With r2SCAN+rVV10, we obtain for SiO2 [P213] a volume of 14.1 Å³/atom. When it is measured, the volume is 15.29 Å³/atom (diffraction). Calculations on AgCuS [Cmcm] with GGA-PBE (remark: without LO-TO splitting) yield a top optical phonon of 304 cm-1. With PET-OMat-S (machine-learned potential), we obtain for Li₂CrF₆ [P4₂/mnm] an elastic constant C44 of 18.73 GPa. Calculations on La₂SnO₄ [I4/mmm] with GGA-PBE yield an energy of formation of -2.27 eV/atom.